formula, symmetry, system, functional, remark, result, experiment
tetragonal MgAu2S4, #88, -, hybrid DFT (HSE06), -, theoretical lowest direct band-gap energy E_dir 1.561 eV, -
Ca4InGa5Si2, Imm2, -, hybrid DFT (HSE06), -, theoretical energy band gap 0.00 eV, -
trigonal HgZn3S3Se, #156, -, DFT (PBEsol), -, hole effective mass mh* harmonically averaged over directions 0.307 mₑ; modulus of rigidity (Hill average) 26.61 GPa; isotropic Young's modulus in the Voigt–Reuss–Hill (VRH) scheme 70.71 GPa; elastic constant C11 102.5 GPa; elastic constant C12 51.93 GPa, -
LaYO3, P21/m, -, r²SCAN+D3(BJ), -, volume per atom 18.5 A^3/atom, -
tetragonal Ga2Al4P3As3, #115, -, PET-MAD-S 1.6+D3(BJ) (machine-learned potential), -, "frequency of the lowest Γ-point optical mode (negative values denote imaginary frequencies) 65.88 cm-1; directionally averaged lattice thermal conductivity κL at room temperature 37.13 W/(m·K); κL (⊥ c, 300 K) 43.42 W/(m·K); lattice thermal conductivity κL along c at room temperature 24.57 W/(m·K); average lattice thermal conductivity of the isotopically pure crystal at room temperature 37.70 W/(m·K)", -
tetragonal Zr3W2, #139, -, hybrid DFT (HSE06), -, frequency of the lowest Γ-point optical mode (negative values denote imaginary frequencies) 64.33 cm-1, -
orthorhombic Mg3HgO4, #47, -, hybrid DFT (HSE06), -, theoretical lowest direct band-gap energy E_dir 2.670 eV, -
tetragonal YRuSi, #129, -, hybrid DFT (HSE06), without LO-TO splitting, highest-frequency Γ mode without LO–TO splitting 359 cm-1, -
Fr2Rb6Te3Se, Fmm2, -, LDA+SOC, -, theoretical energy band gap 1.27 eV, -
trigonal Zn2Cd4SeTe5, #156, +1.5% isotropic strain within the (0001) plane, hybrid DFT (HSE06), -, theoretical lowest direct band-gap energy E_dir 1.373 eV; strain energy 3.546 meV/atom; mean biaxial stress (tension positive) 1.160 GPa, -
trigonal Mg3ZnGe2O8, #164, -, DFT (r2SCAN), -, density ρ 4.447 g/cm3; nearest-neighbor distance averaged over all atoms 1.848 Å; lattice parameter a 5.989 Å; cell length c 4.948 Å; mean distance between the germanium site and the 4 closest atoms 1.768 Å, -
Hf3Al2B4, R32, -, PET-OMat-S (machine-learned potential), doubtful: the cell and its end members may not have kept one structure, alloy formation enthalpy from the P6/mmm parent compounds HfB2 and HfAl2 269.3 meV/atom, -
tetragonal K2Ti2F4Br3Cl, #107, -, DFT (r2SCAN), "doubtful: the run may have ended in a false, metastable or unconverged electronic or spin state", mean density of states in a window of roughly ±0.4 eV centred on EF 0.370 states/eV per atom; largest normal-mode wavenumber at the simulation cell's Brillouin-zone center 658.7 cm-1, -
tetragonal Al3As2Sb, #119, +1.5% isotropic strain within the (110) plane, DFT (r2SCAN), -, volume per atom 25.4 A^3/atom, -
trigonal TaNb3Mo2C3, #156, -, DFT (PBEsol), -, mean density of states in a window of roughly ±0.2 eV centred on EF 0.403 states/eV per atom; modulus of rigidity (Hill average) 135.1 GPa; isotropic Young's modulus in the Voigt–Reuss–Hill (VRH) scheme 344.5 GPa; elastic constant C11 472.7 GPa; elastic constant C12 142.9 GPa; elastic constant C13 150.2 GPa, -
orthorhombic BiAsOS2, #46, -, hybrid DFT (HSE06), doubtful: it includes the strain energy of another functional's geometry, E_form -0.28 eV/atom, -
tetragonal CaIr2Ge2, #139, -, DFT (LDA), -, frequency of the lowest Γ-point optical mode (negative values denote imaginary frequencies) 119.3 cm-1, -
monoclinic GeSn3O8, #12, -, PET-OMAD-S (machine-learned potential), -, B0 192 GPa, -
rhombohedral In3GaTe6, #146, -, DFT (r2SCAN), -, frequency of the lowest Γ-point optical mode (negative values denote imaginary frequencies) 33.27 cm-1, -
cubic cadmium selenide (CdSe), #225, +2.4% isotropic strain within the (110) plane, hybrid DFT (HSE06), doubtful, theoretical energy band gap 0.37 eV, unstrained CdSe (P63mc): band gap 1.74 eV (300 K)
trigonal BaBi2O6, #162, -, DFT (PBEsol), -, elastic constant C33 79.61 GPa; elastic constant C44 29.67 GPa; Poisson's ratio from the Hill-averaged bulk and shear moduli 0.319; longitudinal wave velocity of the polycrystalline aggregate 4.090 km/s; transverse elastic wave velocity in the polycrystal 2.107 km/s; Debye temperature from elastic constants 271.4 K, -
rhombohedral Sc2Al3Ge, #166, -, hybrid DFT (HSE06), -, frequency of the lowest Γ-point optical mode (negative values denote imaginary frequencies) 113.9 cm-1, -
trigonal Ta3NbHf2C6, #156, fixed Ta3NbTi2C6 cell, HISS, -, mean density of states in a window of roughly ±0.4 eV centred on EF 0.204 states/eV per atom, -
alpha-VIr, -, uniaxial strain ∥ [100]: -0.5%, SevenNet-l3i5 (machine-learned potential), doubtful: it relaxed to a cell whose proportions differ from the given one's by over 8%, strain energy 0.039 meV/atom; uniaxial tensile stress (negative in compression) -0.202 GPa, -
atokite (Pd3Sn), -, "(110) plane strained biaxially by +3%, remaining dimensions unchanged", rSCAN, -, strain energy 30.32 meV/atom; mean biaxial stress (tension positive) 9.398 GPa, -
triclinic CsMgBeBr5, #1, fixed CsMgBeCl5 cell, DFT (r2SCAN), -, frequency of the lowest Γ-point optical mode (negative values denote imaginary frequencies) 47.92 cm-1, -
rhombohedral BTO, #160, under 4 GPa pressure, DFT (PBEsol), -, modulus of rigidity (Hill average) 79.92 GPa; isotropic Young's modulus in the Voigt–Reuss–Hill (VRH) scheme 204.8 GPa; elastic constant C11 310.5 GPa; elastic constant C12 101.1 GPa; elastic constant C13 69.21 GPa, "BaTiO3 (P4mm) at ambient pressure: Young's modulus 110 GPa (ceramic, poled); BaTiO3 (tetragonal, P4mm) at ambient pressure: shear modulus 67 GPa (293 K, polycrystal average from single-crystal data)"
cristobalite-type boron phosphate, #82, under 8 GPa pressure, DFT (r2SCAN), -, modulus of rigidity (Hill average) 72.96 GPa; isotropic Young's modulus in the Voigt–Reuss–Hill (VRH) scheme 173.9 GPa; elastic constant C11 185.9 GPa; elastic constant C12 -15.31 GPa; elastic constant C13 90.03 GPa, -
triclinic ScInTeS5, #1, -, hybrid DFT (HSE06), -, theoretical energy band gap 2.65 eV, -
tetragonal ZrCuAl2, #123, -, PET-OMat-S (machine-learned potential), without LO-TO splitting, highest-frequency Γ mode without LO–TO splitting 340 cm-1, -
orthorhombic lead(IV) oxide (PbO2), #58, -, DFT (r2SCAN), -, volume per atom 14.1 A^3/atom, PbO2 (P42/mnm): volume 13.87 Å³/atom (diffraction)
orthorhombic Rh3Al5, #35, -, PET-MAD-S 1.6 (machine-learned potential), -, E_form -0.74 eV/atom, -